First-principles data

Calculations on rhombohedral AlCdInO4 in #160 with AM05 yield an atomic volume of 12.5 Å^3/atom.
With hybrid DFT (HSE06), we obtain for orthorhombic BCa2Co2Si in #71 ((100) in-plane biaxial strain of -1%) an atomic volume of 17.4 Å^3/atom.
With DFT (PBEsol), we obtain for Th3P4-type Ti3N4 in I-43d an atomic volume of 8.6 Å^3/atom.
Calculations on rhombohedral AlGaO3 in #160 (at a pressure of 2 GPa) with PET-MAD-S 1.6+D3(BJ) (machine-learned potential) yield an atomic volume of 9.6 Å^3/atom.
Calculations on Ti2CuAl3 in Pm with DFT (r2SCAN) yield an atomic volume of 15.3 Å^3/atom.
With PET-OMAD-S (machine-learned potential), we obtain for Ti3MoIr2 in Cmmm an atomic volume of 14.7 Å^3/atom.
Calculations on LuGaAl2S6 in R3m with MACE-MPA-0+D3(BJ) (machine-learned potential) yield an atomic volume of 20.4 Å^3/atom.
Calculations on tetragonal Cd3Mn2SeTe4 in #119 with r2SCAN+rVV10 (remark: not the ground state) yield an atomic volume of 32.0 Å^3/atom.
With PET-OMat-S (machine-learned potential), we obtain for monoclinic ClHIK in #6 (at a pressure of 2 GPa) an atomic volume of 28.5 Å^3/atom.
Calculations on tetragonal AgB in #139 with TPSS yield an atomic volume of 14.3 Å^3/atom.
With DFT (r2SCAN), we obtain for orthorhombic GeLi2O3 in #19 an atomic volume of 11.0 Å^3/atom. When GeLi2O3 (Cmc21) is measured, the volume is 10.66 Å³/atom (diffraction).
Calculations on orthorhombic ordered PtSe0.5S0.5 in #69 ([100] axis strained uniaxially by -0.75%) with rev-vdW-DF2 yield an atomic volume of 20.4 Å^3/atom.
Calculations on Ba4P2O in Cmce (+0.5% biaxial strain in the (001) plane) with r2SCAN+SOC yield an atomic volume of 32.0 Å^3/atom.
Calculations on trigonal ordered In0.5Ga0.5P0.25Sb0.75 in #156 with r2SCANh yield an atomic volume of 29.2 Å^3/atom.
Calculations on triclinic ordered TiSnTe0.5S1.5Se2 in #1 with MACE-MPA-0 (machine-learned potential) yield an atomic volume of 31.3 Å^3/atom.
Calculations on D03 AlFe3 ((001) in-plane biaxial strain of +1%) with HSE12s yield an atomic volume of 12.9 Å^3/atom.
With r2SCAN+D3(BJ), we obtain for C2CuN2S2 in P21/c an atomic volume of 17.4 Å^3/atom. Experimentally, C2CuN2S2 (P-1) has a volume of 17.25 Å³/atom (300 K, diffraction).
With DFT (PBEsol), we obtain for NbWIr2 in Pmmm an atomic volume of 15.1 Å^3/atom.
With DFT (PBEsol), we obtain for tetragonal CGe3Pb4 in #115 ((001) in-plane biaxial strain of +3%) an atomic volume of 28.6 Å^3/atom.
Calculations on tetragonal GaMnSi in #139 with hybrid DFT (HSE06) yield an atomic volume of 13.1 Å^3/atom.
Calculations on orthorhombic Au3GaSr2 in #25 with MS0 yield an atomic volume of 25.3 Å^3/atom.
With WC, we obtain for rhombohedral AsB2Sb in #160 ((0001) in-plane biaxial strain of +0.8%) an atomic volume of 16.3 Å^3/atom.
With hybrid DFT (HSE06), we obtain for hexagonal As2LuTa in #194 an atomic volume of 19.8 Å^3/atom.
With PET-OMAD-S (machine-learned potential), we obtain for cubic PtScZn2 in #225 an atomic volume of 15.0 Å^3/atom.
Calculations on monoclinic Al2TaTi in #10 with HISS yield an atomic volume of 16.8 Å^3/atom.
With DFT (r2SCAN), we obtain for trigonal Al3N2P in #156 an atomic volume of 13.3 Å^3/atom.
With HSE12, we obtain for rhombohedral Au3PbSn2 in #155 an atomic volume of 23.7 Å^3/atom.
With PET-OMat-S (machine-learned potential), we obtain for SrAg4Sb2 in R-3m (+1% uniaxial strain along [11-20]) an atomic volume of 24.0 Å^3/atom. In the lab, unstrained SrAg4Sb2 (R-3m) shows a volume of 23.19 Å³/atom (295 K, diffraction).
Calculations on trigonal As2Ga3P in #156 ([0001] axis strained uniaxially by +1.5%) with GFN1-xTB (tight binding) yield an atomic volume of 23.7 Å^3/atom.
With hybrid DFT (HSE06), we obtain for cubic MgPdPtTi in #216 an atomic volume of 15.5 Å^3/atom.
With DFT (LDA), we obtain for tetragonal Ag4SbSn in #123 an atomic volume of 18.8 Å^3/atom.
With DFT (LDA), we obtain for orthorhombic Nb5Ta in #65 an atomic volume of 17.4 Å^3/atom.